Simulation summary

cubic Mn (manganese metal) (space group Fm-3m, no. 225), external pressure of 2 GPa by rSCAN (remark: doubtful) → theoretical energy band gap 0.0 eV; vs experiment: Mn (β, P4132) at ambient pressure: band gap = 0 eV (metallic, no gap)
tetragonal SnWO5 (space group I4mm, no. 107), external pressure of 6 GPa by LDA → theoretical lowest direct bandgap 2.564 eV
monoclinic CdIn2Se2Te2 (space group C2, no. 5), [100] axis strained by +3%, remaining dimensions unchanged by SevenNet-l3i5 (machine-learned potential) → energy relative to the unstrained structure 4.448 meV per atom, uniaxial stress (tension positive) 1.325 GPa
WSe2 (tungsten diselenide), freestanding sheet by PBEsol → ionisation energy 5.1 eV
orthorhombic CrCoB2 (space group Amm2, no. 38) by PET-OMat-S (machine-learned potential) → atomic volume 8 A^3/atom
W2SeTe3 (space group P-6m2), P3m1 order with 0% unlike pairs by LDA (remark: doubtful: it includes the strain energy of another functional's geometry) → energy relative to the P3m1 ordering with 7% unlike pairs 2.396 meV per atom
monoclinic Ni2Cu3 (space group C2/m, no. 12), (100) plane strained biaxially by +0.75% by PBEsol → maximum first-shell bond length around nickel 2.535 Å, strain perpendicular to the (100) plane -0.672 %
CoAs2 (space group Pnnm) by PET-OMat-S (machine-learned potential) → atomic volume 16 A^3/atom; vs experiment: CoAs2 (P21/c): volume = 15.42 Å³/atom (diffraction)
tetragonal YInN2 (space group P4/nmm, no. 129) by PBE → ρ_calc 6.893 g cm⁻³, mean nearest-neighbour (NN) spacing 2.309 Å, cell parameter a 3.443 Å, c 9.421 Å, mean bond length between the Y site and its 6 nearest neighbours 2.421 Å
10H-ZnS (space group P63mc) by PBEsol → E_f -0.8 eV/atom; vs experiment: ZnS (phase not stated): formation enthalpy = -48.5 kcal/mol, or -1.05 eV/atom (298 K)
Mo2Se3Te (space group P3m1), -1% uniaxial strain along [11-20] by vdW-DF-C09 → hole effective mass (harmonic mean over directions) 1.173 m0
monoclinic CdMnSSe (space group Cm, no. 8), [010]–[001] shear strain: +3.6% by WC → theoretical energy band gap 0.8 eV
NaCl-type tin(II) sulfide by r²SCAN → atomic volume 25 A^3/atom; vs experiment: volume = 24.39 Å³/atom (diffraction)
hexagonal Ti3C2Si (space group P63/mmc, no. 194), biaxially strained by +1.6% in the (0001) plane, cell otherwise fixed by PBE → mean nearest-neighbour (NN) spacing 2.232 Å, smallest first-neighbour distance of silicon 2.732 Å, maximum first-shell bond length around silicon 2.732 Å
rhombohedral Y2Sc2InN5 (space group R3m, no. 160), biaxially strained by -4.5% in the (11-20) plane, cell otherwise fixed by AM05 → hole effective mass (harmonic mean over directions) 0.407 m0, energy relative to the unstrained structure 80.24 meV per atom, mean biaxial stress (tension positive) -24.86 GPa
HfZr2TiN4 (space group Pmm2), -1% uniaxial strain along [100] by PET-OMat-S (machine-learned potential) → energy relative to the unstrained structure 1.375 meV per atom, uniaxial stress (tension positive) -3.974 GPa